Computed values

Formula; Space group; System; Method; Result; measured
fluorite-type PtAl2; Fm-3m; -1% biaxial strain in the (001) plane; DFT (LDA); "DOS within ~0.2 eV of EF 0.392 states/eV per atom; mean Fermi velocity ⟨vF⟩ 9.841 10⁵ m/s"; -
wurtzite indium(III) phosphide; P6₃mc; uniaxial strain ε = +1% along [0001]; GFN1-xTB (tight binding); atomic volume 26.8 A^3/atom; unstrained InP (F-43m): volume = 25.41 Å³/atom (diffraction)